Q: What does SCAN give for CoPt7 (Fm-3m)?
A: The magnetic moment is 0.5 μB/atom.

Q: What does HSE06 give for a (010) film of MgLa2IrO6 (about 8 Å thick, with Se for the outermost O)?
A: The magnetic moment is 0.0 μB/atom.

Q: What does HSE06 give for a (1 1 0) slab of FePd8 (I4/mmm) (11.6 Å thin film)?
A: The magnetic moment is 0.7 μB/atom.

In the lab, NdRh2Ge2 (I4/mmm) shows a saturation moment per atom of 0.518 μB (in a saturating field, 4.2 K, extraction magnetometry).
Q: What does HSE06 give for NdRh2Ge2 (I4/mmm)?
A: The magnetic moment is 0.8 μB/atom.

Q: What does PBEsol give for a (1 0 0) slab of RbCrI3 (C2/m) (13.6 Å thin film)?
A: The magnetic moment is 0.8 μB/atom.

Task: estimate the PBEsol result for FeNiTi2O6 (R3).
Answer: magnetic moment 0.6 μB/atom

Task: estimate the PBEsol result for V5MoFe4 (P4/mmm).
Answer: magnetic moment 0.2 μB/atom

Q: What does rMS-RPBEl give for Cs2UI2Br4 (I4/mmm)?
A: The magnetic moment is 0.2 μB/atom.

Q: What does HSEsol give for a (10-11) slab of Cr2Pd2C (R-3m) (9.6 Å thin film)?
A: The magnetic moment is 1.2 μB/atom.

Task: estimate the HISS result for the (100) surface of Li2EuGeS4 (I-42m) (6.5 Å film).
Answer: magnetic moment 0.9 μB/atom

Q: What does HSE06 give for a (11-20) slab of RuCoNi2 (P-6m2) (6.4 Å thin film) (remark: doubtful: the run may have ended in a false, metastable or unconverged electronic or spin state)?
A: The magnetic moment is 1.1 μB/atom.

Task: estimate the HSE06 result for a (11-20) slab of RbTmO2 (R-3m) (3.4 Å thin film).
Answer: magnetic moment 0.5 μB/atom

Q: What does optPBE-vdW give for Co6Ge2Si (P-62m)?
A: The magnetic moment is 0.6 μB/atom.

Task: estimate the r2SCAN result for a (11-20) slab of ilmenite NiTiO3 (7.5 Å thin film) (remark: not the ground state).
Answer: magnetic moment 0.4 μB/atom

Q: What does HSE06 give for the (11-20) surface of MnFeNi2 (R3m) (3.7 Å film) (remark: doubtful: the result may owe much to the strain of another method's geometry)?
A: The magnetic moment is 2.2 μB/atom.

Q: What does PBEsol give for the (100) surface of SrMnIrP2 (I-4m2) (3.9 Å film)?
A: The magnetic moment is 0.7 μB/atom.